| formula | symmetry | system | measured | theory | remark | result |
|---|---|---|---|---|---|---|
| Bi3AlO6 | Imm2, #44 | - | - | HSE06@PBE | - | calculated band gap 2.14 eV |
| LiCrS2 | C2/m, #12 | - | LiCrS2 (ordered NiAs type, P-3m1): density 3.26 g/cm³ (X-ray density, X-ray diffraction) | DFT (PBEsol) | - | lattice constant a 5.818 Å; lattice constant b 3.442 Å; lattice constant c 5.958 Å; density 3.425 g/cm³; mean distance to the nearest neighbour 2.418 Å; β of the conventional cell 90.45 ° |
| C | - | sheet, +4% uniaxial strain in its plane, at right angles to a shortest lattice vector | - | LCBOP (force field) | without LO-TO splitting | highest zone-center phonon frequency 1494 cm-1 |
| In8As5Sb3 | Pm, #6 | keeping the In8P5Sb3 lattice | - | DFT (PBE) | - | mean distance to the nearest neighbour 2.656 Å; mean distance from the As site to its 4 nearest neighbours 2.649 Å |
| Ta5VC3N3 | Imm2, #44 | - | - | DFT (PBEsol) | - | formation energy -0.75 eV/atom |
| Ti4Nb3Al9 | P4/mmm, #123 | (001) plane strained biaxially by -3%, remaining dimensions unchanged | - | DFT (PBE) | - | density of states within about 0.4 eV of the Fermi level 0.602 states/eV per atom |
| Ca3AsPO7 | I4mm, #107 | - | - | PBE+D3(BJ) | - | formation energy -2.22 eV/atom |
| Ga3N2As | P3m1, #156 | - | - | PET-MAD-S 1.6 (machine-learned potential) | - | volume 14.6 Å³/atom |
| HfZr3 | P63/mmc, #194 | biaxial ε_∥ = +1.6%, (0001) plane | - | DFT (PBEsol) | doubtful | energy relative to the unstrained cell 6.276 meV/atom |
| CoNi4Si10 | I4/mmm, #139 | biaxial ε_∥ = +0.5%, (001) plane | - | DFT (PBE) | - | lattice constant a 3.854 Å; lattice constant c 26.84 Å; density 4.785 g/cm³; mean distance to the nearest neighbour 2.336 Å; shortest distance from Si to its first shell of neighbours 2.330 Å; longest distance from Si to its first shell of neighbours 2.725 Å |
| WC-type NbN | P-6m2 | +0.5% uniaxial strain along [0001] | unstrained NbN (P-6m2): volume 10.44 Å³/atom (diffraction) | DFT-LDA | - | volume 10.5 Å³/atom |
| titanium trisulfide | P21/m, #11 | - | - | PBE+D3(BJ) | - | shear modulus (Hill average) 28.24 GPa; Young's modulus (Hill average) 70.50 GPa; Poisson's ratio (Hill average) 0.248 |
| SnMgGe2N4 | Cm | - | - | DFT (PBEsol) | - | volume 13.3 Å³/atom |
| TiCoNi2Al2 | Amm2, #38 | +1.6% axial strain along [010] at fixed cross-section | - | EAM (force field) | doubtful: it relaxed to a cell whose proportions differ from the given one's by over 8% | energy relative to the unstrained cell 1.718 meV/atom; uniaxial stress, positive in tension 2.373 GPa |
| trigonal selenium | - | - | highest zone-centre phonon 233 cm⁻¹ (trigonal, vibrational spectroscopy) | PBE+D3 | without LO-TO splitting | highest zone-center phonon frequency 207 cm-1 |
| fcc cobalt | - | - | saturation moment per atom 1.7 μB (close-packed cubic) | r2SCAN meta-GGA | - | net magnetic moment 1.84 μB/atom |
| WMoS2Se2 | Cm | -0.75% biaxial strain in the (100) plane | - | r2SCAN+D3(BJ) | - | longest distance from S to its first shell of neighbours 2.410 Å; strain normal to the (100) plane 0.444 % |
| zinc silicon nitride | R-3m, #166 | - | - | PBE+D3 | - | elastic Debye temperature 739.5 K |
| Mg4AlNbO8 | I-4 | +3.38% shear strain between [001] and [100] | - | r2SCAN meta-GGA | - | calculated smallest direct gap 4.093 eV |
| CoNiCu2 | P3m1 | -3% biaxial strain in the (0001) plane, other dimensions held | - | DFT-LDA | - | density of states within about 0.2 eV of the Fermi level 0.875 states/eV per atom; mean Fermi velocity 3.292 10⁵ m/s; spin polarisation near the Fermi level -61.87 %; largest spin moment on one atom 1.625 μB |
| LiC | Immm, #71 | biaxial ε_∥ = -0.75%, (100) plane | - | GW (G0W0 from PBEsol) | - | calculated band gap 5.40 eV |
| TaWCo6 | P4/mmm, #123 | ε_[110] = -2.4%, uniaxial | - | DFT (PBE) | - | lattice constant a 3.573 Å; lattice constant c 7.303 Å; density 12.80 g/cm³; mean distance to the nearest neighbour 2.494 Å; shortest distance from Ta to its first shell of neighbours 2.494 Å; longest distance from Ta to its first shell of neighbours 2.586 Å |
| antimony sulfide | C2/m, #12 | - | Sb2S3 (antimonite, Pnma): band gap 1.7 eV | PBE+D3 | - | calculated band gap 0.79 eV |
| PtPdGe2 | Pmc21 | - | - | rSCAN | - | density of states within about 0.2 eV of the Fermi level 0.250 states/eV per atom |
| tantala | Cmmm, #65 | (001) plane strained biaxially by +2.25%, remaining dimensions unchanged | - | PET-MAD-S 1.6 (machine-learned potential) | without LO-TO splitting | highest zone-center phonon frequency 733 cm-1 |
| titanium dioxide(B) | - | - | TiO2 (anatase, I41/amd): hole mass 0.8 m_e (298 K) | GFN1-xTB (tight binding) | doubtful | hole mass (harmonic mean over directions) 3.020 m_e |
| MgTe3 | P-421m, #113 | - | - | DFT (PBEsol) | - | mean electron effective mass 0.15 m_e |
| MgZn3S4 | P3m1, #156 | keeping the CdZn3S4 lattice | - | PET-MAD-S 1.6+D3(BJ) (machine-learned potential) | - | shear modulus (Hill average) 29.19 GPa; Young's modulus (Hill average) 76.07 GPa; elastic constant C11 106.2 GPa; elastic constant C12 47.33 GPa; elastic constant C13 36.69 GPa; elastic constant C33 126.0 GPa |
| Zr4CAs4 | I4/mmm, #139 | biaxial ε_∥ = -1.2%, (001) plane | - | DFT (PBEsol) | - | mean in-plane stress, positive in tension -1.127 GPa |
| Zn7S4Se3 | R3m | +1.6% biaxial strain in the (0001) plane | - | r2SCAN meta-GGA | - | calculated band gap 1.97 eV |
| Mn2IrNi | C2/m, #12 | - | - | DFT (PBEsol) | - | calculated band gap 0.00 eV |
| YLuTa2O8 | P2, #3 | - | - | MACE-MPA-0+D3(BJ) (machine-learned potential) | - | volume 12.1 Å³/atom |